B2PSb (R3m), -1.5% uniaxial strain along [0001]
functional: PBE+D3
computed minimum direct energy gap: 1.435 eV

lithium zinc thiophosphate (No. 82)
functional: SCAN
computed minimum direct energy gap: 3.464 eV

2H-SnS2 (P-3m1), -0.75% biaxial strain in the (0001) plane
functional: DFT (LDA)
computed minimum direct energy gap: 1.803 eV
measured: unstrained SnS2 (P-3m1): smallest direct gap = 2.88 eV (optical measurement)

CdZn$_{2}$Te$_{3}$ (cadmium zinc telluride) (No. 119)
functional: HSE06@PBE
computed minimum direct energy gap: 1.859 eV

Cs$_{2}$PtC$_{2}$ (cesium platinum carbide) (No. 164)
functional: HSE06@PBE
computed minimum direct energy gap: 2.073 eV

GaBAsSb (No. 160), +2.4% biaxial strain in the (0001) plane
functional: HSE06@PBE
computed minimum direct energy gap: 1.179 eV

RbLaSe$_{2}$ (rubidium lanthanum selenide) (No. 166)
functional: HSEsol
computed minimum direct energy gap: 3.327 eV

zircon-type lutetium orthovanadate (No. 141)
functional: optB88-vdW
computed minimum direct energy gap: 2.892 eV
measured: band gap = 3.8 eV (single crystal)

2H-CuInO2 (P63/mmc), at 2 GPa
functional: DFT-HSE06
computed minimum direct energy gap: 2.720 eV

cubic perovskite cesium cadmium bromide
functional: DFT-PBE
computed minimum direct energy gap: 1.138 eV
measured: CsCdBr3 (P63/mmc): optical gap = 4.1 eV (experimental value quoted from earlier work)

zinc blende boron nitride
functional: mBJ
computed minimum direct energy gap: 10.33 eV
measured: BN (hexagonal (layered), P63/mmc): smallest direct gap = 6.42 eV (film, 300 K, photocurrent excitation spectroscopy)

rock-salt NaF (Fm-3m), +1% uniaxial strain along [111]
functional: GW (G0W0 from PBE)
computed minimum direct energy gap: 10.52 eV
measured: unstrained NaF (rock-salt, Fm-3m): band gap = 12.0 eV (approximate)

rhombohedral germanium telluride, -2.4% biaxial strain in the (0001) plane
functional: DFT (LDA)
remark: doubtful: the gap is so narrow that the bands may be crossed or inverted
computed minimum direct energy gap: 0.473 eV

magnesium oxide, at 4.5 GPa
functional: DFT-PBE
computed minimum direct energy gap: 4.773 eV
measured: MgO (Fm-3m) at ambient pressure: band gap = 7.6 eV

cadmium chloride (No. 166)
functional: PBEsol+D3(BJ)
computed minimum direct energy gap: 3.490 eV
measured: band gap = 6.4 eV (single crystal, near-normal-incidence reflectance)

zinc selenide
functional: DFT-PBEsol
computed minimum direct energy gap: 1.239 eV
measured: band gap = 2.7 eV (bulk)

antifluorite sodium telluride
functional: DFT-HSE06
computed minimum direct energy gap: 2.882 eV

CaGaSnH (calcium gallium tin hydride) (No. 156)
functional: DFT-PBEsol
computed minimum direct energy gap: 0.925 eV

zinc blende beryllium sulfide (No. 216), +1% uniaxial strain along [110], other dimensions held
functional: GW (G0W0 from LDA)
computed minimum direct energy gap: 7.263 eV

cubic sodium sulfide, +1% biaxial strain in the (001) plane
functional: HSE06@PBE
computed minimum direct energy gap: 3.425 eV

brucite MgH$_{2}$O$_{2}$ (No. 164), +0.5% uniaxial strain along [11-20]
functional: GW (G0W0 from PBE)
computed minimum direct energy gap: 7.431 eV

cesium silver bismuth bromide double perovskite
functional: DFT (LDA)
computed minimum direct energy gap: 2.170 eV
measured: Cs2AgBiBr6 (Fm-3m): smallest direct gap = 2.5 eV (film, optical absorption)

CaZn$_{2}$Sb$_{2}$ (calcium zinc antimonide) (No. 164)
functional: LAK
computed minimum direct energy gap: 0.247 eV
measured: band gap = 0.26 eV (polycrystal, thermal gap from the Seebeck maximum)

InBN2 (P-4m2), +1% biaxial strain in the (110) plane
functional: GW (G0W0 from PBE)
computed minimum direct energy gap: 1.421 eV